revPBE gives Pd6SiGe2 (space group P-6) a calculated band gap of 0.00 eV.
HSE06@PBE predicts that ordered Ge$_{0.125}$Si$_{0.875}$ (space group Cmm2) has a calculated band gap of 0.68 eV.
Experiment gives WTe2 (1T' monolayer, Pmn21) a band gap of 0.06 eV (monolayer, film, doped, ARPES). HSE06@PBE predicts that a sheet of 2H-WTe2 (space group P63/mmc) (4 layers) has a calculated band gap of 1.30 eV.
In the lab, SnSe2 (P-3m1) shows a band gap of 1.0 eV (n-type). PBE+D3 gives CdI2-type SnSe$_{2}$ a calculated band gap of 0.53 eV.
Experiment gives MgSe (F-43m) a band gap of 4.0 eV (zincblende). DFT (PBE) gives B3 MgSe a calculated band gap of 2.54 eV.
r2SCAN meta-GGA predicts that SnGeO4 (space group P21/c) has a calculated band gap of 1.32 eV.
In experiments on bulk NbReSi (phase not stated), the band gap is 0 eV (a metal, no gap). DFT (PBE) gives the (10$\bar{1}$0) face of NbReSi (space group P$\bar{6}$2m) (17.7 Å thick) a calculated band gap of 0.00 eV.
r2SCAN meta-GGA predicts that Ca$_{4}$InBi (space group P4mm) has a calculated band gap of 0.00 eV.
PBE+D3(BJ) gives the (100) surface of Sb2POCl (space group P4/nmm) (3.9 Å film) a calculated band gap of 0.81 eV.
PBE0@PBE gives ordered Hf$_{0.2}$Zr$_{0.8}$O$_{2}$ (space group I4/m) a calculated band gap of 6.17 eV.
DFT (PBE) predicts that the (001) face of GeTi$_{2}$O$_{6}$ (space group C2) (17.8 Å thick) has a calculated band gap of 3.36 eV.
DFT-LDA predicts that the (010) face of NbW (space group Cmmm) (11.4 Å thick) has a calculated band gap of 0.00 eV.
HSEsol predicts that the (11$\bar{2}$0) face of Al$_{3}$NPAs (space group P3m1) (5.5 Å thick) has a calculated band gap of 1.37 eV.
optB88-vdW gives ScIn$_{2}$Al$_{3}$N$_{6}$ (space group P31m) a calculated band gap of 2.18 eV.
Experimentally, Bi2Se3 (tetradymite-type, 2 quintuple layers, R-3m) has an optical gap of 0.8 eV (few layers, film, 2 layers, optical absorption). HSE06@PBE predicts that a nanosheet of rhombohedral Bi$_{2}$Se$_{3}$ (1-layer) has a calculated band gap of 1.45 eV.
revPBE gives TiAl$_{4}$ (space group Immm) a calculated band gap of 0.00 eV.